First-principles data

- B3 magnesium telluride: r2SCAN meta-GGA bulk modulus 38 GPa
- NbMo2Al9 (space group Fmmm, no. 69): WC enthalpy of formation -0.32 eV/atom
- LuHf3Pd4 (space group Cm): r2SCAN meta-GGA enthalpy of formation -0.74 eV/atom
- W2RhCo (space group I4/mmm, no. 139): MACE-MPA-0 (machine-learned potential) lowest optical phonon frequency at Γ (imaginary shown as negative) 117.5 cm-1
- B2PAs (space group P-4m2, no. 115), -2.4% axial strain in the [100] direction: rMS-RPBEl cell volume per atom 12.6 Å³/atom
- ordered Si0.5Ge0.375Sn0.125 (space group P3m1, no. 156): DFT-LDA cell volume per atom 22.2 Å³/atom
- CaSnTe2 (space group P4/mmm, no. 123), -3% (001) biaxial strain: revTPSS elastic strain energy 23.43 meV/atom, direction-averaged in-plane stress σip (positive for tension) -4.192 GPa
- SnC (space group P42/mnm): r2SCAN+D3(BJ) static dielectric constant 12.4
- Ti2V3Ni (space group R-3m, no. 166): DFT (PBEsol) mean density of states in a window of roughly ±0.2 eV centred on EF 0.935 states/eV per atom, modulus of rigidity (Hill average) 73.28 GPa, Hill Young's modulus EH 192.9 GPa, C11 258.4 GPa, C12 122.8 GPa, C13 129.9 GPa
- ordered Ba0.375Sr0.625Sn2 (space group Pm, no. 6): HSE06 hybrid DFT (remark: doubtful: so small a gap may close between the k-points) calculated bandgap 0.09 eV
- tantala (Ta2O5) (space group Pmmn, no. 59), -1% (001) biaxial strain: TM cell volume per atom 13.8 Å³/atom; vs experimental value: unstrained Ta2O5 (Pmmm): volume = 12.73 Å³/atom (diffraction)
- ordered AlAs0.75Sb0.25 (space group P-4m2, no. 115): r2SCAN+SOC reciprocal of the direction-averaged inverse hole effective mass 0.247 mₑ
- NbMoPd (space group P4/nmm, no. 129): SCAN (remark: doubtful: it includes the strain energy of another functional's geometry) enthalpy of formation -0.22 eV/atom
- InGeS (space group R-3m): DFT-LDA cell volume per atom 24.5 Å³/atom
- cubic yttrium oxyfluoride (space group F-43m, no. 216): B1WC lowest optical phonon frequency at Γ (imaginary shown as negative) 278.5 cm-1
- Pt3Mg (space group Pm-3m): LAK cell volume per atom 15.7 Å³/atom; vs experimental value: Pt3Mg (P4/mmm): volume = 14.00 Å³/atom (diffraction)
- AuLiCuPSe4 (space group I-4, no. 82), +0.5% axial strain in the [001] direction: r2SCAN meta-GGA elastic strain energy 0.049 meV/atom, uniaxial stress (+ tensile, − compressive) 0.138 GPa
- Ag2In2SnSb (space group P-4m2): rVV10 cell volume per atom 26.8 Å³/atom
- Mn2CoGa (space group F-43m, no. 216), +3.6% (001) biaxial strain: HSE06 hybrid DFT mean density of states in a window of roughly ±0.2 eV centred on EF 0.259 states/eV per atom, spin polarization near EF -5.45 %, maximum site-projected spin moment 4.216 Bohr magnetons, elastic strain energy -7.562 meV/atom, direction-averaged in-plane stress σip (positive for tension) 1.031 GPa
- NaCuC2 (space group P4/mmm, no. 123): r2SCAN+D4 (remark: doubtful) mean high-frequency relative permittivity 4.616, zero-frequency electronic refractive index (directional average) 2.148
- K3RbS2 (space group P-4m2), at 0.5 GPa: PET-OMat-S (machine-learned potential) cell volume per atom 35.1 Å³/atom
- Ti3Ru2Ga (space group P4/mmm, no. 123), constrained to the Ti3Fe2Ga lattice: r2SCAN meta-GGA lowest optical phonon frequency at Γ (imaginary shown as negative) 125.0 cm-1
- Pt3Te5Se (space group R3, no. 146): rVV10 cell volume per atom 25.8 Å³/atom
- Ta2Nb2Pt (space group Cm), +1.2% uniaxial strain along [010]: HSE06 hybrid DFT calculated bandgap 0.00 eV
- ordered Hg0.75Zn0.25Se0.25S0.5Te0.25 (space group Cm, no. 8): DFT-LDA modulus of rigidity (Hill average) 17.08 GPa, Hill Young's modulus EH 46.81 GPa, maximum phonon frequency at Γ (simulation cell) 288.0 cm-1, Poisson's ratio (Voigt–Reuss–Hill average) 0.370, vL (polycrystal) 3.328 km/s, shear sound speed (polycrystalline) 1.511 km/s
- AgInBr4 (space group I-4, no. 82), at 3 GPa: DFT (PBEsol) cell volume per atom 27.6 Å³/atom
- CaSnN2 (space group P4/nmm, no. 129): PET-MAD-S 1.6 (machine-learned potential) lowest optical phonon frequency at Γ (imaginary shown as negative) 79.65 cm-1
- Mg4Al (space group Immm, no. 71): DFT (PBEsol) bulk modulus 44 GPa
- ZrWNb2 (space group Fm-3m, no. 225): HSE06 hybrid DFT (remark: doubtful: it includes the strain energy of another functional's geometry) enthalpy of formation 0.12 eV/atom
- MgHgBeS3 (space group Imm2, no. 44), -1.5% (001) biaxial strain: HSEsol+SOC lowest optical phonon frequency at Γ (imaginary shown as negative) 40.99 cm-1
- fluorite-type cobalt disilicide, -1% (001) biaxial strain: GFN1-xTB (tight binding) elastic strain energy 1.390 meV/atom, direction-averaged in-plane stress σip (positive for tension) -1.595 GPa
- Nb3Hg (space group Pm-3n, no. 223): HISS calculated bandgap 0.00 eV